* triple perovskite Ba$_3$CoNb$_2$O$_9$: r²SCAN+U calculated energy gap 2.54 eV
* nitratine (NNaO$_3$): r²SCAN+rVV10 calculated energy gap 3.64 eV
* Ag$_2$BiO$_3$ (space group Pnn2, No. 34): DFT-HSE06 calculated energy gap 1.65 eV; vs experiment: band gap 1.25 eV (orthorhombic Pnn2, ceramic, spectroscopic ellipsometry)
* Al$_{32}$NP$_{15}$Sb$_{16}$ (space group I$\bar{4}$, No. 82): HSEsol calculated energy gap 1.56 eV